{"compound": "AuCu5", "space_group": "P-62m, #189", "method": "HSE06", "computed band gap [eV]": 0.0}
{"compound": "NiIr7", "space_group": "I4/mmm, #139", "system": "in the NiCu7 lattice", "method": "HSE06", "computed band gap [eV]": 0.0}
{"compound": "K3RbPbP2", "space_group": "R3m", "method": "M06-SX", "computed band gap [eV]": 0.0}
{"compound": "Pb2Mg2SSe3", "space_group": "P3m1, #156", "method": "LDA", "computed band gap [eV]": 1.0}
{"compound": "RbMgBiCl6", "space_group": "P312, #149", "system": "at 3 GPa", "method": "DD-RSH-CAM", "computed band gap [eV]": 6.3}
{"compound": "FePtNi4", "space_group": "C2/m, #12", "method": "OFR2", "computed band gap [eV]": 0.0}
{"compound": "Cd3SbCl3", "space_group": "Pm, #6", "method": "HSE06", "computed band gap [eV]": 1.2}
{"compound": "SnGeO4", "space_group": "Cm, #8", "method": "GW (G0W0@PBEsol)", "computed band gap [eV]": 3.0}
{"compound": "tetragonal SrWO4", "system": "-1.2% (110) biaxial strain", "method": "HSE06", "computed band gap [eV]": 6.0}
{"compound": "2H-WTe2", "system": "+1.5% axial strain in the [11-20] direction", "measured": "WTe2 (1T', 6-layer polytype): band gap 0.06 eV (quantum spin Hall monolayer on bilayer graphene/6H-SiC, scanning tunneling spectroscopy)", "method": "vdW-DF-C09", "computed band gap [eV]": 0.7}
{"compound": "Zn6NAsBi2", "space_group": "Fm-3m, #225", "method": "GGA-PBEsol", "computed band gap [eV]": 0.0}
{"compound": "In5AlN3Sb3", "space_group": "Amm2, #38", "method": "r²SCAN", "computed band gap [eV]": 0.0}
{"compound": "NiAs-type BaO", "space_group": "P63/mmc, #194", "measured": "BaO (Fm-3m): band gap 4.2 eV (single crystal)", "method": "HSE06", "computed band gap [eV]": 3.8}
{"compound": "Y2ZrCu6", "space_group": "P6/mmm, #191", "method": "HSE06", "computed band gap [eV]": 0.0}
{"compound": "MgIn2Se4", "space_group": "R-3m, #166", "method": "HSE06+D3", "computed band gap [eV]": 1.4}
{"compound": "CsCuF6", "space_group": "R-3", "system": "+1.5% biaxial strain in the (10-10) plane", "method": "HSE06", "computed band gap [eV]": 2.9}
{"compound": "CsNaTeSe", "space_group": "P3m1", "method": "HSE06", "computed band gap [eV]": 1.3}
{"compound": "CsAg2AuS2", "space_group": "C2/c", "system": "on the lattice of RbAg2AuS2", "method": "r2SCANh", "computed band gap [eV]": 2.5}
{"compound": "C26H16Te2", "space_group": "P2/c, #13", "method": "rVV10", "computed band gap [eV]": 2.0}
{"compound": "SrPbTe2", "space_group": "P4/mmm", "method": "HSE06", "computed band gap [eV]": 1.5}
{"compound": "PS2", "space_group": "P-3m1", "system": "on the lattice of AsS2", "method": "LDA", "computed band gap [eV]": 0.0}
{"compound": "GaAl4N2As3", "space_group": "R3m, #160", "method": "HSE06", "computed band gap [eV]": 0.0}
{"compound": "MgGa2SSe3", "space_group": "P1, #1", "system": "-1% axial strain in the [001] direction", "method": "r2SCANh", "computed band gap [eV]": 3.2}
{"compound": "HgGa4As4S", "space_group": "R3m", "system": "+2.4% biaxial strain in the (10-10) plane", "method": "HSE06", "computed band gap [eV]": 0.7}
{"compound": "NO2", "space_group": "P-1", "system": "at 3 GPa", "method": "RS-DDH", "computed band gap [eV]": 5.9}
{"compound": "Cd2HfZrN4", "space_group": "P2/m, #10", "system": "in the Mg2HfZrN4 lattice", "method": "HSE06", "computed band gap [eV]": 2.9}
{"compound": "Cd3ZnTe4", "space_group": "P-43m", "method": "DD-r2SCANH", "computed band gap [eV]": 1.9}
{"compound": "Au4Ga4TeSe7", "space_group": "Pm", "method": "HSE06", "computed band gap [eV]": 1.7}
{"compound": "TaMn2B4", "space_group": "Immm", "method": "MS-B86bl", "computed band gap [eV]": 0.0}
{"compound": "Au8SF6", "space_group": "R-3", "method": "HSE12s", "computed band gap [eV]": 0.7}
{"compound": "YBO2Se", "space_group": "Cmc21", "system": "+2.4% uniaxial strain along [010], other dimensions held", "measured": "unstrained YBO2Se (Cmc21): band gap 3.45 eV (optical)", "method": "HSE06", "computed band gap [eV]": 3.4}
{"compound": "MgCd2HgS4", "space_group": "I-42m", "system": "+1.6% uniaxial strain along [100]", "method": "PBE0-1/3", "computed band gap [eV]": 3.4}